Calculations on a neutral tungsten-on-chromium antisite (W_Cr) in inverse trirutile Cr2WO6 (space group P4_2/mnm, no. 136) (supercell size: 36 atoms) with HSE06 hybrid DFT (remark: not the ground state) yield a calculated widest DOS gap near the Fermi level E_F of 0.595 eV, a calculated HOMO-LUMO energy gap ΔE_HL of 0.595 eV, a net spin magnetic moment per cell of 20 μ_B and a maximum atom-resolved spin moment of 2.612 μ_B.
With HSE06+D3(BJ), we obtain for I substituting for S (site 1 of 2) in TaS2H (space group R3m) (1 in 14) a calculated widest DOS gap near the Fermi level E_F of 2.552 eV and a calculated HOMO-LUMO energy gap ΔE_HL of 0.000 eV.
Calculations on Zn2TiO4 (space group Imma, no. 74) with mBJ yield a calculated widest DOS gap near the Fermi level E_F of 2.420 eV and a calculated HOMO-LUMO energy gap ΔE_HL of 2.420 eV. Measurements on Zn2TiO4 (cubic inverse spinel, Fd-3m) find an optical gap of 3.44 eV (direct Tauc plot, phase assigned within multiphase powder, diffuse reflectance Tauc plot).
With r2SCAN meta-GGA, we obtain for a neutral arsenic vacancy defect (Vac_As) (site 2 of 2) in seligmannite CuPbAsS3 (supercell size: 24 atoms) (remark: doubtful: the moment doesn't fit the electron count, so bands are partly filled on this k-mesh) a calculated widest DOS gap near the Fermi level E_F of 1.125 eV and a calculated HOMO-LUMO energy gap ΔE_HL of 0.000 eV. As measured, undoped CuPbAsS3 (Pmn21) has a band gap of 1.33 eV (295 K).
With HSE06 hybrid DFT, we obtain for PdS (space group P4_2/mmc, no. 131) a calculated widest DOS gap near the Fermi level E_F of 1.068 eV and a calculated HOMO-LUMO energy gap ΔE_HL of 1.068 eV. In experiments on PdS (P42/m), the band gap is 1.6 eV.
With HSE06@PBE, we obtain for CdSb2O6 (space group P-31m, no. 162) a calculated widest DOS gap near the Fermi level E_F of 3.319 eV and a calculated HOMO-LUMO energy gap ΔE_HL of 3.319 eV. Measurements on it find a band gap of 3.48 eV (powder, diffuse reflectance).
Calculations on a neutral lutetium interstitial (Lu_i) in Ra2LuSbO6 (space group Fm-3m, no. 225) (supercell size: 30 atoms) with DFT (PBEsol) yield a calculated widest DOS gap near the Fermi level E_F of 1.863 eV and a calculated HOMO-LUMO energy gap ΔE_HL of 0.000 eV.
Calculations on a niobium-on-silicon substitution (Nb_Si) in CdI2-type SiS2 (space group P-3m1, no. 164) (11.1% Nb-doped) with HSE06+D3(BJ) (remark: doubtful: the cells may differ in a second way, such as a distortion that only some of them made, so their differences needn't come from the stated change) yield a calculated widest DOS gap near the Fermi level E_F of 0.873 eV and a calculated HOMO-LUMO energy gap ΔE_HL of 0.149 eV.
Calculations on a lutetium-on-terbium substitution (Lu_Tb) in Ba3Tb2O5Cl2 (space group I4/mmm, no. 139) (1 out of 4) with HISS (remark: doubtful: the cells may be in different spin or electronic states, so their differences needn't come from the stated change) yield a calculated widest DOS gap near the Fermi level E_F of 4.352 eV and a calculated HOMO-LUMO energy gap ΔE_HL of 4.352 eV.
Calculations on a neutral aluminum vacancy defect (Vac_Al) (site 2 of 2) in GaAl2N3 (space group P31m, no. 157) (supercell size: 36 atoms) with HSE06 hybrid DFT yield a calculated widest DOS gap near the Fermi level E_F of 2.282 eV, a calculated HOMO-LUMO energy gap ΔE_HL of 0.684 eV, a net spin magnetic moment per cell of 3 μ_B and a maximum atom-resolved spin moment of 0.489 μ_B. In the lab, GaAl2N3 (alloy, P63mc) shows a band gap of 4.87 eV (film, optical transmittance and reflectance).
With r2SCAN meta-GGA, we obtain for a titanium-on-cadmium substitution (Ti_Cd) in wurtzite CdSe (space group P6_3mc, no. 186) (25% Ti-doped) a calculated widest DOS gap near the Fermi level E_F of 1.498 eV and a calculated HOMO-LUMO energy gap ΔE_HL of 0.000 eV. In the lab, undoped CdSe (P63mc) shows a band gap of 1.73 eV (bulk).
With r2SCAN meta-GGA, we obtain for a neutral gadolinium vacancy defect (Vac_Gd) in KGdPdO3 (space group C2/m, no. 12) (supercell size: 36 atoms) (remark: doubtful) a calculated widest DOS gap near the Fermi level E_F of 0.807 eV.